Simulation summary

We ran PBE on SnBi<sub>2</sub>Se<sub>2</sub>S [Imm2] (+1% uniaxial deformation along [010]) and found that its unit-cell edge length a is 4.591 Å, its unit cell dimension b is 6.135 Å, its lattice parameter c is 11.77 Å, its ρ<sub>calc</sub> is 7.278 g/cc, its average nearest-neighbour interatomic distance is 2.978 Å and its shortest Sn nearest-neighbour distance is 2.965 Å.
When Mo3ReS8 [Pmm2] is calculated with r2SCAN+D3(BJ), the unit-cell edge length a is 3.163 Å, the unit cell dimension b is 12.28 Å, the lattice parameter c is 5.501 Å, the ρ<sub>calc</sub> is 5.676 g/cc, the average nearest-neighbour interatomic distance is 2.390 Å and the shortest Mo nearest-neighbour distance is 2.394 Å.
When calcite-type scandium orthoborate is calculated with PBEsol, the unit-cell edge length a is 4.765 Å, the lattice parameter c is 15.22 Å, the ρ<sub>calc</sub> is 3.455 g/cc, the average nearest-neighbour interatomic distance is 1.531 Å, the shortest O nearest-neighbour distance is 1.384 Å and the longest O bond length in the first coordination shell is 1.384 Å. In experiments on it, a = 4.754, c = 15.277 Å (powder, X-ray diffraction at ambient conditions) and the density is 3.45 g/cm³ (calcite type).
We ran PBE on ordered Hf<sub>0.25</sub>Ti<sub>0.75</sub>O<sub>2</sub> [Cm] (5 GPa) and found that its unit-cell edge length a is 12.51 Å, its unit cell dimension b is 3.838 Å, its lattice parameter c is 8.733 Å, its ρ<sub>calc</sub> is 4.983 g/cc, its average nearest-neighbour interatomic distance is 1.857 Å and its shortest Hf nearest-neighbour distance is 1.942 Å.
We ran PBE on ordered Ba<sub>0.5</sub>Sr<sub>0.5</sub>RuO<sub>3</sub> [Amm2] (+3% uniaxial deformation along [100]) and found that its unit-cell edge length a is 7.763 Å, its unit cell dimension b is 3.271 Å, its lattice parameter c is 10.31 Å, its ρ<sub>calc</sub> is 6.636 g/cc, its average nearest-neighbour interatomic distance is 2.149 Å and its shortest Sr nearest-neighbour distance is 2.575 Å.
We ran PBEsol on ordered Hf<sub>0.25</sub>Zr<sub>0.5</sub>Ti<sub>0.25</sub>O<sub>2</sub> [I-4] (+3% uniaxial deformation along [001]) and found that its unit-cell edge length a is 4.987 Å, its lattice parameter c is 10.67 Å, its ρ<sub>calc</sub> is 6.717 g/cc, its average nearest-neighbour interatomic distance is 1.967 Å, its shortest Hf nearest-neighbour distance is 2.024 Å and its longest Hf bond length in the first coordination shell is 2.024 Å.
We ran r²SCAN on Pb<sub>2</sub>SO<sub>5</sub> [C2/m] (under biaxial strain of +1% in the (001) plane) and found that its unit-cell edge length a is 13.92 Å, its unit cell dimension b is 5.757 Å, its lattice parameter c is 7.062 Å, its ρ<sub>calc</sub> is 6.887 g/cc, its average nearest-neighbour interatomic distance is 1.791 Å and its shortest S nearest-neighbour distance is 1.479 Å. When Pb2SO5 (C2/m) is measured, a = 13.769, b = 5.698, c = 7.079 Å (X-ray diffraction, on the paper's own axes). When unstrained Pb2SO5 (lanarkite, C2/m) is measured, the density is 6.92 g/cm³ (single crystal, flotation).
When an atomically thin sheet of MoSeTe is calculated with PBE, the unit-cell edge length a is 3.431 Å, the average nearest-neighbour interatomic distance is 2.611 Å, the vertical height h between the lowest and highest atoms is 3.478 Å, the shortest Te nearest-neighbour distance is 2.718 Å and the longest Te bond length in the first coordination shell is 2.718 Å.
When NiCo<sub>2</sub>SiGe [P-6m2] (under biaxial strain of -3% in the (0001) plane) is calculated with PBE, the unit-cell edge length a is 3.676 Å, the lattice parameter c is 5.089 Å, the ρ<sub>calc</sub> is 7.731 g/cc, the average nearest-neighbour interatomic distance is 2.327 Å, the shortest Ge nearest-neighbour distance is 2.463 Å and the longest Ge bond length in the first coordination shell is 2.545 Å.
We ran r²SCAN on Sc<sub>2</sub>O<sub>3</sub> (scandium(III) oxide) [C2/m] (-3.6% uniaxial deformation along [001]) and found that its unit-cell edge length a is 12.04 Å, its unit cell dimension b is 3.189 Å, its lattice parameter c is 6.534 Å, its ρ<sub>calc</sub> is 3.857 g/cc, its average nearest-neighbour interatomic distance is 2.032 Å and its shortest Sc nearest-neighbour distance is 2.008 Å. In experiments on unstrained Sc2O3 (cubic, Ia-3), the density is 3.864 g/cm³ (298 K).
We ran r²SCAN on tetragonal pentatantalum trisilicide (under biaxial strain of +0.8% in the (001) plane) and found that its unit-cell edge length a is 6.582 Å, its lattice parameter c is 11.80 Å, its ρ<sub>calc</sub> is 12.85 g/cc, its average nearest-neighbour interatomic distance is 2.569 Å, its shortest Si nearest-neighbour distance is 2.412 Å and its longest Si bond length in the first coordination shell is 2.951 Å. In experiments on unstrained Ta5Si3 (T1, tetragonal, I4/mcm), a = 9.88 Å. In experiments on unstrained Ta5Si3 (β, Si3W5 type, I4/mcm), the density is 13.3 g/cm³.
We ran PBE+D3(BJ) on WSeTe [P-6m2] (under biaxial strain of -1.5% in the (0001) plane) and found that its unit-cell edge length a is 3.333 Å, its lattice parameter c is 13.37 Å, its ρ<sub>calc</sub> is 10.08 g/cc, its average nearest-neighbour interatomic distance is 2.623 Å, its shortest Se nearest-neighbour distance is 2.545 Å and its longest Se bond length in the first coordination shell is 2.545 Å.
When LiGaGe [P6<sub>3</sub>mc] (under biaxial strain of +2% in the (0001) plane) is calculated with PBEsol, the unit-cell edge length a is 4.280 Å, the lattice parameter c is 6.722 Å, the ρ<sub>calc</sub> is 4.650 g/cc, the average nearest-neighbour interatomic distance is 2.648 Å, the shortest Ga nearest-neighbour distance is 2.583 Å and the longest Ga bond length in the first coordination shell is 2.811 Å. As measured, unstrained LiGaGe (hexagonal, P63mc) has a = 4.17, c = 6.78 Å (X-ray diffraction) and a density of 4.84 g/cm³ (from lattice constants).
When YSc<sub>2</sub>N<sub>3</sub> [Cmcm] (-1.5% uniaxial deformation along [010]) is calculated with PBE, the unit-cell edge length a is 11.62 Å, the unit cell dimension b is 6.497 Å, the lattice parameter c is 4.683 Å, the ρ<sub>calc</sub> is 4.151 g/cc, the average nearest-neighbour interatomic distance is 2.158 Å and the shortest N nearest-neighbour distance is 2.114 Å.
When MnVAsP [P3m1] (at 3 GPa) is calculated with PBEsol, the unit-cell edge length a is 3.165 Å, the lattice parameter c is 6.108 Å, the ρ<sub>calc</sub> is 6.637 g/cc, the average nearest-neighbour interatomic distance is 2.335 Å, the shortest V nearest-neighbour distance is 2.376 Å and the longest V bond length in the first coordination shell is 2.471 Å.
When Ga<sub>5</sub>InN<sub>6</sub> [P3m1] (under biaxial strain of +0.5% in the (0001) plane) is calculated with r²SCAN, the unit-cell edge length a is 3.254 Å, the lattice parameter c is 15.87 Å, the ρ<sub>calc</sub> is 6.247 g/cc, the average nearest-neighbour interatomic distance is 1.959 Å, the shortest N nearest-neighbour distance is 1.925 Å and the longest N bond length in the first coordination shell is 2.180 Å.